Computed values

Within PBE+D3, iron(II) bromide [#164] (remark: D3 may have made this false; in its own antiferromagnetic order) is found to have a net magnetization of 0.00 μB/atom. In experiments on it, the saturation moment per atom is 1.416 μB (in a saturating field, 4.2 K, magnetization above the metamagnetic transition at 3.15 T).